Computed values

When CdMgSSe [P3m1] is calculated with vdW-DF, the formation energy is -1.2 eV/atom.
We ran optB88-vdW on Ba3Ti2SnO9 [P4/mmm] (remark: doubtful) and found that its hole mass (harmonic mean over directions) is 1.218 m_e.
When CuGaSSe [Cc] (pressurized to 4 GPa) is calculated with PBEsol, the calculated smallest direct gap is 0.710 eV. As measured, CuGaSSe (I-42d) at ambient pressure has an optical gap of 1.92 eV (temperature not clearly stated, probably 77 K, absorption).
We ran Tersoff (force field) on zinc-blende BeO ((111) biaxial strain, ε = -1.6%) and found that its volume is 7 Å³/atom. In the lab, unstrained BeO (P63mc) shows a volume of 6.90 Å³/atom (diffraction).
When TiSi₂GeO₈ [P-1] is calculated with GW (G0W0 from PBE), the calculated band gap is 3.8 eV.
We ran PBEsol on In₃GaAl₂Sb₆ (indium gallium aluminum antimonide) [Cm] (-2.4% [100] uniaxial strain) and found that its lattice constant a is 14.51 Å, its lattice constant b is 4.501 Å, its lattice constant c is 12.71 Å, its density is 5.282 g/cm³, its mean distance to the nearest neighbour is 2.685 Å and its shortest distance from In to its first shell of neighbours is 2.771 Å.
We ran PET-OMAD-S (machine-learned potential) on GaB₄N₃P₂ [R3m] ((0001) biaxial strain, ε = +2%) and found that its energy relative to the unstrained cell is 9.637 meV/atom and its mean in-plane stress, positive in tension is 8.121 GPa.
When PbCdSe2 [P-6m2] is calculated with PBE+D3(BJ) (remark: doubtful), the density of states within about 0.2 eV of the Fermi level is 0.039 states/eV per atom.
When PbTaSbO₆ [F-43m] is calculated with PBEsol, the volume is 14 Å³/atom.
When ZrGe₂SiO₈ [C2] (ε_biax = +3% in the (001) plane, all other strains zero) is calculated with PBEsol, the mean distance to the nearest neighbour is 1.712 Å, the shortest distance from Ge to its first shell of neighbours is 1.737 Å and the longest distance from Ge to its first shell of neighbours is 1.750 Å.
When TaW [Cmme] (-1% biaxial strain in the (100) plane) is calculated with PET-OMAD-S (machine-learned potential), the energy relative to the unstrained cell is 3.018 meV/atom and the mean in-plane stress, positive in tension is -2.925 GPa.
When cubic BaTiO3 [Pm-3m] (+2.4% biaxial strain in the (111) plane) is calculated with PBE, the energy relative to the unstrained cell is 15.55 meV/atom and the mean in-plane stress, positive in tension is 7.952 GPa.
We ran PET-OMat-S (machine-learned potential) on Y2Ni2SiTe [R3m] and found that its shear modulus (Hill average) is 47.13 GPa, its Young's modulus (Hill average) is 119.4 GPa, its elastic constant C11 is 146.1 GPa, its elastic constant C12 is 50.22 GPa, its elastic constant C13 is 62.01 GPa and its elastic constant C33 is 127.9 GPa.
When AgSbSeTe [P3m1] (+2% biaxial strain in the (0001) plane) is calculated with MACE-MPA-0 (machine-learned potential), the lowest optical phonon at the zone centre (negative if imaginary) is 38.75 cm⁻¹.
We ran PBEsol on TiPtSi (titanium platinum silicide) [Pnma] ((001) biaxial strain, ε = -3%) and found that its energy relative to the unstrained cell is 30.17 meV/atom and its mean in-plane stress, positive in tension is -11.68 GPa.
We ran PBE on Tl3NbSe4 [I-43m] (-1% biaxial strain in the (110) plane) and found that its density is 6.582 g/cm³, its mean distance to the nearest neighbour is 2.737 Å, its shortest distance from Nb to its first shell of neighbours is 2.416 Å, its longest distance from Nb to its first shell of neighbours is 2.420 Å and its strain normal to the (110) plane is 1.139 %.
When Sb₂Te₃ [R-3m] is calculated with PET-MAD-S 1.6+D3(BJ) (machine-learned potential), the lowest optical phonon at the zone centre (negative if imaginary) is 51.59 cm⁻¹.
We ran PBEsol on Cd₂SeTe [R-3m] (constrained to the Sn₂SeTe lattice) and found that its mean distance to the nearest neighbour is 3.019 Å and its mean distance from the Cd site to its 6 nearest neighbours is 3.054 Å.
We ran PBE on TiSi₂O₆ [C2] ((001) biaxial strain, ε = +0.75%) and found that its energy relative to the unstrained cell is 0.373 meV/atom and its mean in-plane stress, positive in tension is 0.510 GPa.
When Mg₂ZnCl₆ (magnesium zinc chloride) [C2/m] (constrained to the Mg₂CdCl₆ lattice) is calculated with PBE+D3(BJ), the calculated band gap is 4.3 eV.
We ran PBE on La₂YScO₆ (lanthanum yttrium scandium oxide) [Pm] and found that its lattice constant a is 6.348 Å, its lattice constant b is 4.040 Å, its density is 4.993 g/cm³, its mean distance to the nearest neighbour is 2.155 Å and its β of the conventional cell is 105.6 °.
We ran PBE on Pt₁₀AuAlP₂ (platinum gold aluminum phosphide) [Pmmm] ((001) biaxial strain, ε = +1.5%) and found that its longest distance from Au to its first shell of neighbours is 2.906 Å and its strain normal to the (001) plane is -2.065 %.
When AlAs (aluminum arsenide) is calculated with r2SCAN, the calculated smallest direct gap is 2.635 eV. When it is measured, the smallest direct gap is 3.14 eV (zincblende, 300 K, transmission).
When MgSn₄S₃Se₂ [Cm] is calculated with GLLB-SC, the electron effective mass is 0.25 m_e.
When RuNi₃N (ruthenium nickel nitride) [C2/m] is calculated with PET-OMat-S (machine-learned potential), the shear modulus (Hill average) is 60.51 GPa and the Young's modulus (Hill average) is 165.6 GPa.
We ran PET-OMat-S (machine-learned potential) on CuAl intermetallic [Pm-3m] (constrained to the NiAl lattice) (remark: without LO-TO splitting) and found that its highest zone-center phonon is 301 cm-1.
When ScGaO₃ (scandium gallium oxide) [R3c] is calculated with PET-OMAD-S (machine-learned potential) (remark: without LO-TO splitting), the highest zone-center phonon is 636 cm-1.
We ran LDA on NiSnNb₂O₈ (nickel tin niobium oxide) [C2/m] (constrained to the NiSnV₂O₈ lattice) and found that its largest spin moment on one atom is 1.471 μB.
When Ta₂O₅ (tantalum oxide) [Cm] is calculated with PBEsol, the volume is 13 Å³/atom. Experiment gives Ta2O5 (Pmmm) a volume of 12.73 Å³/atom (diffraction).
We ran GW (G0W0 from PBE) on ZrSnO₄ (zirconium tin oxide) [P-3m1] ((0001) biaxial strain, ε = +1.5%) and found that its calculated smallest direct gap is 3.326 eV.
When HgCd₃S₃Se [P3m1] (constrained to the HgZn₃S₃Se lattice) is calculated with PET-OMat-S (machine-learned potential) (remark: without LO-TO splitting), the highest zone-center phonon is 364 cm-1.
We ran rev-vdW-DF2 on h-BN [P6₃/mmc] (-0.8% [11-20] uniaxial strain) (remark: doubtful: the cell may not be fully relaxed) and found that its lowest optical phonon at the zone centre (negative if imaginary) is 34.66 cm⁻¹.